DFT results

ZrTiC2 (Pmmn), (010) surface, 6.8 Å film
functional: r²SCAN
work function φ: 4.0 eV

SnGeS4, Al substituting for Ge in a sheet, 16.7% Al
functional: GGA-PBEsol
work function φ: 6.6 eV

CsCl-type CoSi (Pm$\bar{3}$m, No. 221), (110) face, slab thickness = 7.8 Å
functional: GGA-PBEsol
work function φ: 4.9 eV
observed: CoSi (P213): work function 4.87 eV (polycrystal)

Si3C2Ge (I-4m2), (100) surface, 6.5 Å film
functional: GGA-PBE
work function φ: 4.6 eV

MoGe$_2$ (Pnma, No. 62), (001) face, slab thickness = 12.8 Å
functional: rev-vdW-DF2
work function φ: 4.1 eV

C40 TaSi$_2$ (P6$_4$22, No. 181), (0001) face, slab thickness = 11.0 Å
functional: vdW-DF-cx
work function φ: 4.4 eV
observed: TaSi2 (P6222): work function 4.71 eV (298 K)

fcc Co, (111) face, slab thickness = 10.2 Å
functional: GGA-PBEsol
work function φ: 5.1 eV
observed: Co (fcc, Fm-3m): work function 5 eV

CdAl$_2$ (Immm, No. 71), (100) face, slab thickness = 13.0 Å
functional: LDA
work function φ: 4.2 eV

Cu2PdSn (P21/m), (010) surface, 6.6 Å film
functional: GGA-PBEsol
work function φ: 4.7 eV

LaGa2, (11-20) film, about 8 Å thick, with Cu for the outermost Ga
functional: GGA-PBE
work function φ: 3.3 eV

graphite (C) (P6$_3$/mmc, No. 194), 2D form, layer count 3
functional: LAK
remark: doubtful
work function φ: 4.3 eV
observed: C (graphene monolayer, P63/mmc): work function 4.4 eV (monolayer, UPS)

rock-salt ZrC, (001) face, slab thickness = 9.4 Å
functional: LDA
work function φ: 4.3 eV
observed: ZrC (Fm-3m): work function 3.8 eV

RhAl$_3$ (Pm$\bar{3}$m, No. 221), (111) face, slab thickness = 8.9 Å
functional: WC
work function φ: 4.4 eV

NbO$_2$ (C2/m, No. 12), (100) face, slab thickness = 12.4 Å
functional: GGA-PBE
work function φ: 2.9 eV

Sc4InGa (P-6m2), (11-20) surface, 9.9 Å film
functional: GGA-PBE
work function φ: 3.7 eV

Nb$_2$WMo$_2$ (R$\bar{3}$m, No. 166), (0001) face, slab thickness = 9.2 Å
functional: GGA-PBEsol
work function φ: 4.0 eV

IrPdGe (P4/nmm), (100) surface, 7.8 Å film
functional: GGA-PBEsol
work function φ: 5.0 eV

Pt$_4$GeSi (C2/m, No. 12), (010) face, slab thickness = 6.0 Å
functional: GGA-PBEsol
work function φ: 4.9 eV

beta-NiAl, (110) face, slab thickness = 6.1 Å
functional: r²SCAN
work function φ: 4.8 eV
observed: work function 4.8 eV (single crystal, (110) face)

L11 PtCu (R-3m), (10-10) surface, 3.9 Å film
functional: BLYP
work function φ: 5.0 eV

PdTaNbS$_6$, 2D form
functional: LDA
work function φ: 5.8 eV

VO$_2$, (100)-oriented film, slab thickness of about 9 Å
functional: LDA
work function φ: 6.1 eV

WSi$_2$, (110)-oriented film, approximately 11 Å thick, with Mo on the outermost W sites
functional: GGA-PBEsol
work function φ: 4.3 eV

AgCuAl2 (Cm), (010) surface, 7.4 Å film
functional: PBE+D3(BJ)
work function φ: 4.1 eV

dhcp K (P6$_3$/mmc, No. 194), (10$\bar{1}$0) face, slab thickness = 12.2 Å
functional: r²SCAN
work function φ: 2.3 eV
observed: K (Im-3m): work function 2.2 eV (photoelectric)

AgCuAl$_3$ (P3m1, No. 156), (11$\bar{2}$0) face, slab thickness = 8.4 Å
functional: SCAN
work function φ: 4.5 eV

MoB (I4$_1$/amd, No. 141), (110) face, slab thickness = 4.4 Å
functional: GGA-PBEsol
work function φ: 4.8 eV

Mg$_3$Au (P6$_3$/mmc, No. 194), (0001) face, slab thickness = 17.0 Å
functional: GGA-PBE
work function φ: 3.3 eV

body-centered cubic Mo, (111) face, slab thickness = 5.4 Å
functional: BLYP
work function φ: 3.3 eV
observed: work function 4.55 eV (bcc, single crystal, (111) face)

NaCl-type HoS, (110) face, slab thickness = 3.9 Å
functional: revPBE
remark: doubtful
work function φ: 2.8 eV

Mn$_2$SiGe (P2$_1$, No. 4), (100) face, slab thickness = 13.7 Å
functional: GGA-PBEsol
work function φ: 4.4 eV

PdSn$_4$, (110)-oriented film, slab thickness of about 8 Å
functional: r²SCAN
work function φ: 4.3 eV